DFT results

r²SCAN's bands with HSE06's correction to the gap (with spin-orbit coupling) predicts that CuCl (cuprous chloride) (space group P-3m1) (temperature: 600, doping: 21) has a calculated band gap (+) or band overlap (−) with spin–orbit coupling of 2.72 eV.
r²SCAN+rVV10 predicts that CsBrCl2 (caesium dichlorobromide) (space group R-3m) has a volumetric mass density of 3.70 g/cm^3, an energy above the lowest-energy combination of other phases of -59 meV per atom and an E_coh per atom of 2.56 eV/atom.
HSE06 gives delafossite silver ferrite (space group R-3m) a calculated energy band gap of 2.4 eV. When it is measured, the optical gap is 1.82 eV (3-layer polytype, powder, diffuse reflectance).
r²SCAN+rVV10 predicts that Nb3Na2RbO9 (space group Amm2) has a volumetric mass density of 4.83 g/cm^3, an energy above the lowest-energy combination of other phases of 22 meV per atom and an E_coh per atom of 6.02 eV/atom.
PBEsol gives V2BiSmO8 (space group I-4m2) (remark: 4f levels left out) a calculated lowest direct bandgap of 3.20 eV.
r2SCAN gives DyS (space group Fm-3m) a V/N of 21 Å³ per atom.
r2SCAN predicts that ZnAg2TeI2 (space group P3m1) has a V/N of 33 Å³ per atom.
r²SCAN+rVV10 predicts that Bi4O7 (space group P212121) has an enthalpy of formation of -1.2 eV/atom.
r2SCAN predicts that Li2IrGa (space group F-43m) has a ρ(300 K) for 8 nm × 8 nm wire from r2SCAN of 21.7 uOhm cm.
PBEsol with the coupling to phonons predicts that CuBa2S2Cl2 (space group I4/mmm) has a Sommerfeld constant γ of 3.43 mJ/(mol K²).
r2SCAN predicts that TiIr3B (space group Pm-3m) has a V/N of 14 Å³ per atom.
r²SCAN+rVV10 gives Sr2KSbS4 (space group Cm) a magnetic moment per atom of 0.0 Bohr magnetons per atom.
AMSET in r²SCAN with spin-orbit coupling predicts that HoTlS2 (space group R-3m) (temperature: 300, carriers: holes, doping: 19) has a p-type carrier mobility at 300 K computed with AMSET of 47 cm²/(V s), a S (AMSET, p = 10¹⁹ cm⁻³, T = 300 K) of 177 μV K⁻¹ and a p-type PF_max (AMSET, 300 K) of 5.8 μW/(cm K²).
r²SCAN+rVV10 predicts that Li2CuAl (space group P63/mmc) has a calculated energy band gap of 0.0 eV.
r²SCAN+rVV10 predicts that spinel disodium tungstate has an enthalpy of formation of -2.4 eV/atom. Experiment gives it a formation enthalpy of -1547 kJ/mol (cubic, 298 K).
r²SCAN+rVV10 predicts that NaBBr4 (space group Cmcm) has a magnetic moment per atom of 0.0 Bohr magnetons per atom.